Simulation summary

tetragonal TiBaO$_{3}$ in No. 99; DFT-PBE (remark: without LO-TO splitting); top zone-centre optical mode: 572 cm-1 [observed: highest zone-centre phonon 515 cm⁻¹ (single crystal, Raman)]
MoSe2, sheet, on the lattice of MoS2; DFT (LDA) (remark: without LO-TO splitting); top zone-centre optical mode: 369 cm-1
rhombohedral In$_{2}$Fe$_{3}$ in No. 166; DFT-PBEsol; formation enthalpy: 0.11 eV atom⁻¹
WTaTe$_{4}$, 2D sheet; revPBE; electron work function: 4.62 eV
hexagonal Be in No. 194; DFT (r2SCAN); density of states within about 0.2 eV of the Fermi energy: 0.054 states/eV per atom
tetragonal Hf$_{2}$Si$_{3}$N$_{5}$ in No. 139; DFT-PBEsol; density of states within about 0.2 eV of the Fermi energy: 0.219 states/eV per atom
monoclinic ordered Cd$_{0.5}$Zn$_{0.5}$ClBr in No. 8, biaxially strained by +2% in the (100) plane; PBE+D3(BJ); conduction-band effective mass: 0.31 m_e
orthorhombic Sn$_{5}$CdO$_{6}$ in No. 25, biaxially strained by -3% in the (001) plane; DFT (LDA); average volume per atom: 15.9 A^3/atom
rhombohedral GeVCSn in No. 160, under 8 GPa pressure; r²SCAN+rVV10; average Fermi velocity: 5.797 10⁵ m/s
monoclinic PdPt$_{3}$Ge$_{2}$Si$_{2}$ in No. 6, +1.6% strain applied along the [100] axis; DFT (r2SCAN); lattice constant a: 5.786 Å; b lattice parameter: 3.606 Å; unit cell dimension c: 6.066 Å; density: 11.72 g/cm³; mean nearest-neighbour (NN) spacing: 2.438 Å; shortest Pd nearest-neighbour distance: 2.477 Å
LaPtBi in F-43m, on the lattice of DyPtBi; DFT (r2SCAN); arithmetic mean of the Voigt and Reuss shear moduli: 45.90 GPa; modulus of elasticity (Hill average): 123.3 GPa; C11: 214.6 GPa; C12: 88.66 GPa; C44: 37.08 GPa; ν (Hill average): 0.343
trigonal Cd$_{2}$AsI in No. 156; B3PW91; calculated minimum direct energy gap: 0.834 eV